{"formula": "triclinic Bi4O7", "sg": "P-1", "case": "+2% biaxial strain in the (001) plane", "observed": "unstrained Bi4O7 (P-1): band gap = 1.82 eV (powder, UV-vis diffuse reflectance)", "xc": "HSE12+SOC", "calculated smallest direct gap [eV]": 2.683}